Crystal & Space group & System & Functional & Result & experiment \\
\hline
trigonal Zn2SrP2 & #164 & - & HSEsol & calculated band gap 1.38 eV & band gap = 1.7 eV (powder, diffuse reflectance) \\
LiYCdAs2 & P3m1 & - & hybrid DFT (HSE06) & calculated band gap 1.12 eV & - \\
rhombohedral InNi6Pa8 & #148 & - & DFT (r2SCAN) & calculated band gap 0.00 eV & - \\
orthorhombic scandium(III) nitride & #63 & - & DFT (PBE) & calculated band gap 0.32 eV & ScN (Fm-3m): band gap = 0.9 eV \\
tetragonal MnLiP & #129 & - & r²SCAN+rVV10 & D_calc 3.19 g/cm3; cohesive energy 3.44 eV per atom & density = 3.05 g/cm³ (MnLiP type, measured density) \\
orthorhombic CoLuB4 & #65 & - & DFT (r2SCAN) & bulk modulus B 227 GPa & - \\
tetragonal CuBaO & #139 & - & DFT (PBE) & D_calc 5.81 g/cm3; decomposition energy ΔEd (compound minus competing phases) 509 meV/atom; cohesive energy 4.01 eV per atom; DOS at the Fermi level 0.35 per eV per atom & - \\
monoclinic AlHF4 & #12 & - & DFT (r2SCAN) & heat of formation -3.10 eV per atom & - \\
monoclinic AlKSi3O8 & #8 & - & the Bethe-Salpeter equation (on r²SCAN's bands) & BSE binding energy of the lowest singlet exciton 1.141 eV; energy of the first bright exciton relative to the lowest singlet exciton 410 meV; energy of the first non-dark singlet exciton relative to the lowest singlet 34 meV; total oscillator strength of the lowest bright exciton 0.12 per nm³; f_osc (first bright exciton, optimal polarization) 0.4 per nm³; exciton singlet–triplet splitting 115.0 meV & - \\
tetragonal MgLiRbI4 & #82 & compare: mixture & RPBE & RPBE equilibrium volume 52.12 Å3/atom; formation energy computed using the RPBE functional -1.252 eV per atom & - \\
monoclinic BiLu4O4I & #10 & - & optB86b-vdW & magnetization M 0.00 μB per atom & - \\
Bi2O3 & Cm & - & r²SCAN+rVV10 & D_calc 8.47 g/cm3; cohesive energy 3.91 eV per atom & Bi2O3 (P21/c): cohesive energy = 1735.6 kJ/mol (298.15 K, enthalpy of atomisation at 298 K); Bi2O3 (α (bismite), P21/c): density = 9.371 g/cm³ (298 K, X-ray density) \\